{"formula": "iron selenide", "sg": "P4/nmm", "xc": "derived from a Pourbaix diagram (r2SCAN, with tabulated energies of ions and oxides)", "worst-case Pourbaix instability ΔG_pbx normalised per iron atom (pH = 0, E = −0.2 to 0.2 V) [eV]": 0.93}